With r2SCAN, we obtain for Sr₂Sn (Pnma, orthorhombic) a volume of 38.3 Å³ per atom. When it is measured, the volume is 37.95 Å³/atom (diffraction).

With r2SCAN, we obtain for a Nᵢ center in Ni₂N (P4/mmm, tetragonal) a binding energy of one added N atom of -1.84 eV, a volume that one added N atom takes up of 5.4 Å³ and a change of the cell's net moment with one N atom added of 0.00 μB.

With r2SCAN, we obtain for a neutral V_Ga center in MnGa₂Se₄ (I-4, tetragonal) a change of the net moment by a vacancy of 1 μB.

With r2SCAN, we obtain for ScRu₂Si (Fm-3m, cubic) a density of 8.13 g/cm³, a cohesive energy of 6.03 eV/atom and a states at Fermi level of 0.854 per eV per atom.

With r2SCAN, we obtain for PdGa₂₆As₂₇ (F-43m, cubic) a net magnetic moment of 0.00 μB per atom.

With r2SCAN, we obtain for CoNiSi(210) surface (Pnma, orthorhombic) an adsorption energy of O by r2SCAN of -0.494 eV.

With r2SCAN, we obtain for Ho₃AlN(210) surface (Pm-3m, cubic) a surface energy of 1.60 J/m².

With r2SCAN+U+rVV10, we obtain for PbNi(BO₃)₂ (R-3, rhombohedral) a density of 6.42 g/cm³ and an energy above competing phases of -7 meV/atom.

Calculations on Hg2Cd2ZnTe5 (I-4m2) with HSE06 yield a calculated band gap of 0.81 eV.

Calculations on Sr₃SiO₅ (I4/mcm, tetragonal) with r2SCAN yield a density-of-states mass of the electrons of 0.46 mₑ, a density-of-states mass of the holes of 8.95 mₑ, an electrons' least distance to the next band, among the states near their edge of 0.75 eV, an electron mass in the lightest direction of 0.44 mₑ, an electron mass in the heaviest direction of 0.48 mₑ and a distance from the electrons' edge to the other spin's of 0.00 eV.

Calculations on Tl₂(IO₃)₃(10-1) surface (P-1, triclinic) with r2SCAN yield a surface energy of 0.32 J/m².

Calculations on DyMgAg(11-21) surface (P-62m, hexagonal) with RPBE yield an adsorption energy of H by RPBE of -0.756 eV, an adsorption energy of CO by RPBE of -1.45 eV and an adsorption energy of H less that of CO by RPBE of 0.69 eV.

Calculations on Ca₂Pd₃Cu (R-3m, rhombohedral) with r2SCAN yield a net magnetic moment of 0.00 μB per atom.

Calculations on KSn(C₂O₄)F (P2₁/c, monoclinic) with HSE06 yield a calculated least direct gap of 3.82 eV.

With DD-RSH-CAM with spin-orbit coupling, we obtain for BaMgO2 (R-3m) a calculated band gap of 4.69 eV.

With RPA on RPBE's orbitals, for r2SCAN's lowest face, we obtain for LiThCu₄ (F-43m, cubic) a surface energy by the RPA of 1.40 J/m².